Calculated properties

formula; symmetry; system; method; remark; result; experiment
Pd2AlGe; No. 14; -; r²SCAN; -; N(E) within ~0.4 eV of E_F 0.250 states/eV per atom; -
ScBN2; No. 187; using the AlBN2 cell parameters; r2SCAN+rVV10; -; N(E) within ~0.4 eV of E_F 0.542 states/eV per atom; -
Sc2Co3Fe; No. 194; -; GGA-PBEsol; doubtful; N(E) within ~0.4 eV of E_F 1.123 states/eV per atom; -
Sc4ZrO; No. 15; -; GGA-PBEsol; -; N(E) within ~0.4 eV of E_F 1.133 states/eV per atom; -
Ag5BiO5; No. 12; biaxial ε_∥ = -0.8%, (001) plane; GGA-PBEsol; -; "N(E) within ~0.4 eV of E_F 0.324 states/eV per atom; ΔE vs. the undeformed cell 0.635 meV per atom; mean in-plane stress σ_∥ (positive = tensile) -0.886 GPa"; -
Nb2MoReSe8; No. 156; biaxial ε_∥ = -2%, (0001) plane; SCAN+rVV10; -; "N(E) within ~0.4 eV of E_F 0.520 states/eV per atom; ΔE vs. the undeformed cell 12.23 meV per atom; mean in-plane stress σ_∥ (positive = tensile) -4.351 GPa"; -
Sr3CaAg8; C2; at 2 GPa; BEEF-vdW; -; N(E) within ~0.4 eV of E_F 0.390 states/eV per atom; -
Hf8Ni4As3P; No. 8; biaxial ε_∥ = +0.75%, (001) plane; rev-vdW-DF2; -; N(E) within ~0.4 eV of E_F 0.662 states/eV per atom; -
Mn2Ga5; P4/mbm; +1.2% biaxial strain in the (110) plane; GGA-PBEsol; -; "N(E) within ~0.4 eV of E_F 0.461 states/eV per atom; spin polarization near the Fermi level -19.88 %; largest atomic spin magnetic moment 2.220 μ_B; mean in-plane stress σ_∥ (positive = tensile) 3.084 GPa"; unstrained Mn2Ga5 (P4/mbm): ordered moment = 1.777 μB (for Mn, neutron diffraction)
Pb2CdSnTe4; Cmme; -; BEEF-vdW; -; N(E) within ~0.4 eV of E_F 0.118 states/eV per atom; -
C20H20F6O4PS12; No. 2; [010] axis strained uniaxially by -0.75%; r2SCAN+D4; -; N(E) within ~0.4 eV of E_F 0.068 states/eV per atom; -
LuAu2O4; I41/a; -; vdW-DF-cx; -; N(E) within ~0.4 eV of E_F 0.536 states/eV per atom; -
Ru5Rh; C2/m; +2.4% biaxial strain in the (001) plane; mBEEF; -; N(E) within ~0.4 eV of E_F 0.910 states/eV per atom; -
Hf2TiIrO8; C2/m; -; DFT-LDA; -; "N(E) within ~0.4 eV of E_F 0.395 states/eV per atom; spin polarization near the Fermi level -18.34 %; largest atomic spin magnetic moment 0.403 μ_B"; -
MoV3S6Se2; No. 12; -; r²SCAN; -; N(E) within ~0.4 eV of E_F 0.719 states/eV per atom; -
TaIrSi; No. 62; -; GGA-PBEsol; -; "N(E) within ~0.4 eV of E_F 0.314 states/eV per atom; Hill shear modulus 135.9 GPa; aggregate Young's modulus Y (VRH) 350.5 GPa; VRH Poisson's ratio 0.289; polycrystalline longitudinal sound velocity 5.481 km s⁻¹; v_t (polycrystal) 2.983 km s⁻¹"; -
Ag2AuCu5; Immm; -; GGA-PBEsol; -; "N(E) within ~0.4 eV of E_F 0.272 states/eV per atom; ΔE relative to the Cmmm configuration -9.723 meV per atom"; -
Fe5Sn2Si; No. 65; -; r²SCAN; not the ground state; "N(E) within ~0.4 eV of E_F 0.930 states/eV per atom; spin polarization near the Fermi level -34.52 %; largest atomic spin magnetic moment 2.668 μ_B"; -
Pt5Se9Te; No. 8; [001] axis strained uniaxially by -1.2%; GAM; -; N(E) within ~0.4 eV of E_F 0.293 states/eV per atom; -
Mn4Rh4CoIr3Si4; No. 215; -; SCAN+rVV10; -; "N(E) within ~0.4 eV of E_F 0.246 states/eV per atom; spin polarization near the Fermi level 73.97 %; largest atomic spin magnetic moment 3.760 μ_B"; -
Ba2AgB2O6; C2/m; -; GGA-PBEsol; -; N(E) within ~0.4 eV of E_F 0.114 states/eV per atom; -
Pt6CoSi7; No. 123; -; r²SCAN; -; N(E) within ~0.4 eV of E_F 0.383 states/eV per atom; -
Co4AlB; No. 97; ferromagnetic alignment; GGA-PBEsol; -; "N(E) within ~0.4 eV of E_F 1.159 states/eV per atom; spin polarization near the Fermi level -51.26 %; largest atomic spin magnetic moment 0.964 μ_B"; -
TaVNi4; Pmmn; -; GGA-PBEsol; -; N(E) within ~0.4 eV of E_F 0.667 states/eV per atom; -